[a calculation of effective masses (r2SCAN on HSE06+D3's structure, without spin-orbit coupling)] thallous oxide (#166): hole mass in the lightest direction = 0.20 mₑ, hole mass in the heaviest direction = 0.92 mₑ, holes' distance to the next band at their edge = 1.57 eV, electrons' least distance to the next band, among the states near their edge = 0.16 eV, holes' least distance to the next band, among the states near their edge = 1.04 eV
[DFT-r2SCAN] TaCu2LiTe4 (#111): net moment = 0.00 μB per atom
[HSE06+D3] BiAsO3 (#14): calculated band gap = 4.55 eV
[r2SCAN+rVV10] Cd(NO3)Cl (Pc): volume = 15.8 Å³ per atom
[DFT-r2SCAN] YbNiBN (P4/nmm): energy of formation = -1.14 eV per atom
[DFT-PBEsol] RuMgSc2 (#123): resistivity at 300 K of a square wire 8 nm wide = 16.2 μΩ cm
[r2SCAN, from the optical spectrum] ThPoTe3 (#129), wavelength: 1100, thickness: 10: plasma energy of the free electrons = 5.40 eV
[DFT-PBEsol] KGeF3 (R3c): density = 3.01 g/cm³
[DFT-r2SCAN] GaMoTi2 (#63): lowest plasma frequency of any direction = 2.74 eV, highest plasma frequency of any direction = 3.41 eV, root-mean-square Fermi velocity = 2.57 10⁵ m/s, resistivity times mean free path = 14.0 10⁻¹⁶ Ω m², resistivity times mean free path, along the best axis = 12.3 10⁻¹⁶ Ω m², resistivity times mean free path, along the worst axis = 19.0 10⁻¹⁶ Ω m²
[DFT-r2SCAN] RbCaF3 (Pm-3m): volume = 17.6 Å³ per atom [observed: volume = 17.56 Å³/atom (diffraction)]
[DFT-r2SCAN] BeNaSb (#194): net moment = 0.00 μB per atom
[DFT-HSE06] Li2ZrF6 (P21/c): calculated least direct gap = 8.66 eV